Calculated properties

r2SCAN+U gives FeSrP2O7 [#14] a theoretical bandgap energy of 3.47 eV.

DFT (r2SCAN) predicts that Cs9(CN)2I7 [P2/m] has a theoretical bandgap energy of 4.30 eV.

r2SCAN+rVV10 predicts that Al3MnPS4 [#156] has a theoretical bandgap energy of 0.00 eV.

Experiment gives GeSe0.5S0.5 (alloy, Pnma) a band gap of 1.38 eV (polarised absorption and photoreflectance). hybrid DFT (HSE06) gives ordered GeSe0.5S0.5 [#11] a theoretical bandgap energy of 1.54 eV.

In the lab, BN (adamantine) shows a band gap of 6.5 eV (300 K). HSE06+D3 gives BN [#160] a theoretical bandgap energy of 7.02 eV.

DFT (r2SCAN) gives IrAuO4 [#15] a theoretical bandgap energy of 0.00 eV.

r2SCAN+rVV10 gives Cu5GaO3S [P-3m1] a theoretical bandgap energy of 0.41 eV.

r2SCAN+U predicts that Ni5O12As2 [#5] has a theoretical bandgap energy of 0.12 eV.